With MACE-MPA-0 (machine-learned potential), we obtain for rhombohedral ordered Cd₀.₆Hg₀.₄Te (R3m) a volume of 37 Å³ per atom. Calculations on orthorhombic SrCl₂ (Pnnm) with r²SCAN yield a volume of 33 Å³ per atom. In the lab, SrCl2 (Fm-3m) shows a volume of 28.23 Å³/atom (diffraction). Calculations on orthorhombic Au₂PbP₂ (Cmcm) (-0.75% (001) biaxial strain) with PBEsol yield a lattice constant a of 3.207 Å, a lattice constant b of 11.31 Å, a lattice constant c of 11.26 Å, a density of 10.79 g/cm³, a mean distance to the nearest neighbour of 2.381 Å and a shortest distance from Pb to its first shell of neighbours of 2.871 Å. In the lab, Au2PbP2 (Cmcm) shows a = 3.236, b = 11.371, c = 11.218 Å (X-ray diffraction, on the paper's own axes). Calculations on cubic Cu₄OS (P4̄3m) (ε_[111] = +2%, uniaxial) with PBE+D3(BJ) yield a volume of 16 Å³ per atom.